DFT results

When Al2PSb [R3m, #160] (at 8 gigapascals) is calculated with DFT-PBEsol, the volume is 22.2 Å³/atom.

We ran DFT-PBEsol on Mn3O4 [Fdd2] and found that its volume is 10.8 Å³/atom. Experimentally, Mn3O4 (I41/amd) has a volume of 11.16 Å³/atom (diffraction).

When Sr2HfSnO6 [I4/m, #87] is calculated with DFT-r2SCAN, the volume is 13.5 Å³/atom.

We ran PET-OMat-S (machine-learned potential) on Ge2Sn2S3Se [Pm, #6] (at 4 gigapascals) and found that its volume is 22.0 Å³/atom.

We ran rigid-ion Morse (force field) on ScAlO3 [R3c, #161] and found that its volume is 10.0 Å³/atom. When ScAlO3 (Pnma) is measured, the volume is 9.30 Å³/atom (diffraction).

We ran DFT-PBEsol on MgZn4O5 [C2/m] (-1.5% biaxial strain in the (001) plane) and found that its volume is 9.5 Å³/atom.

We ran EAM (force field) on PtAgCu2 [C2/m, #12] and found that its volume is 13.7 Å³/atom.

When B2 AgZn is calculated with DFT (LDA), the volume is 14.6 Å³/atom. Experiment gives AgZn (Pm-3m) a volume of 15.72 Å³/atom (diffraction).

We ran DFT-PBEsol on MgI2 [P63/mmc, #194] and found that its volume is 40.3 Å³/atom. As measured, MgI2 (P-3m1) has a volume of 34.18 Å³/atom (150 K, diffraction).

When Li2AuBi [F-43m, #216] is calculated with DFT-PBEsol, the volume is 18.7 Å³/atom. In the lab, it shows a volume of 18.38 Å³/atom (diffraction).

We ran DFT-PBE on BaRh2B2 [I4/mmm, #139] and found that its volume is 17.6 Å³/atom. In the lab, it shows a volume of 17.24 Å³/atom (diffraction).

We ran DFT-PBEsol on AgLuS2 [R-3m, #166] and found that its volume is 19.7 Å³/atom.

We ran DFT-PBE on TiSiO4 [C2, #5] and found that its volume is 21.1 Å³/atom.

We ran DFT-PBEsol on LiTaO3 [Cmcm, #63] (ε_biax = -3% in the (100) plane) and found that its volume is 13.5 Å³/atom. In the lab, unstrained LiTaO3 (R3c) shows a volume of 10.56 Å³/atom (diffraction).

We ran Tersoff (force field) on SiGe7 [P3m1, #156] (-1.5% axial strain in the [0001] direction) and found that its volume is 22.1 Å³/atom.

When defect chalcopyrite ZnIn2Te4 is calculated with PET-MAD-S 1.6 (machine-learned potential), the volume is 34.2 Å³/atom.